Simulation summary

When P substituting for O (next to 1 Cu and 3 Ga) in InCuGa2O4 in P-6m2 (1 in 16) is calculated with PBEsol (remark: doubtful), the net spin moment of the cell is 0.375 μB and the largest spin moment on one atom is 0.059 μB.
We ran HSE06@PBE on the (110) surface of InAlN2 in I-42d (10.0 Å film) and found that its calculated band gap is 2.09 eV. In experiments on Al0.5In0.5N (alloy, wurtzite, P63mc), the optical gap is 2.56 eV (film, sputtered on sapphire, degenerate n-type 10^20-10^21 cm-3, Burstein-Moss shifted).
We ran HSE06@PBE on the (010) surface of Ge5Si in Imm2 (6.0 Å film, hydrogen-capped) and found that its electron affinity is 3.06 eV.
We ran PBEsol on Sc2GaAlO6 in R3 and found that its energy of mixing from Ga3AlO6 and Sc3AlO6 in the R3 structure is 8.890 meV/atom.
When LiCu2P2 (lithium copper phosphide) in I4/mmm is calculated with SevenNet-l3i5 (machine-learned potential), the formation energy is -0.32 eV per atom.
When MnSe2O6 in P21/c is calculated with WC, the largest spin moment on one atom is 2.672 μB.
When MgCdZn2S4 (magnesium cadmium zinc sulfide) in R3m is calculated with PBE, the elastic constant C13 is 38.24 GPa, the elastic constant C33 is 112.2 GPa and the elastic constant C44 is 20.02 GPa.
We ran PBE on the (110) surface of L10 ZnNi in P4/mmm (9.6 Å film) and found that its density of states within about 0.2 eV of the Fermi level is 0.406 states/eV per atom.
When C substituting for N in GaAl3N4 in P-43m (1 in 16) is calculated with PBEsol (remark: doubtful: the moment doesn't fit the electron count, so bands are partly filled on this k-mesh), the calculated widest gap near the Fermi level is 2.603 eV and the calculated gap between filled and empty levels is 0.000 eV. In experiments on GaAl3N4 (alloy, P63mc), the band gap is 5.2 eV (film, doped, 295 K, photoluminescence).
When the (110) surface of chalcopyrite AgInSe2 in I-42d (8.8 Å film) is calculated with HSE06, the electron affinity is 4.37 eV.
We ran HSE06@PBE on the (100) surface of SiHfO4 in P4/nbm (10.1 Å film) and found that its electron affinity is 2.86 eV.
We ran BLYP on the (110) surface of intermetallic FePtNi2 in Imma (6.3 Å film) and found that its magnetic moment is 1.19 μB per atom.
When the (100) surface of MgCd2Zn3O6 (magnesium cadmium zinc oxide) in C2 (5.1 Å film) is calculated with PBE, the mean distance to the nearest neighbour is 1.951 Å, the distance between the film's outermost nuclei is 3.362 Å and the shortest distance between two atoms is 1.881 Å.
When the (110) surface of LiPS3 in C2/m (22.5 Å film) is calculated with PBE, the surface energy is 0.04 J/m².
When Te on the S site (Te_S) in ordered WS0.5Se1.5 in P3m1 (1 in 4) is calculated with PBE, the calculated widest gap near the Fermi level is 0.840 eV and the calculated gap between filled and empty levels is 0.840 eV.
When a 2D slab of GeSiO3 is calculated with PBEsol, the electron affinity is 1.58 eV.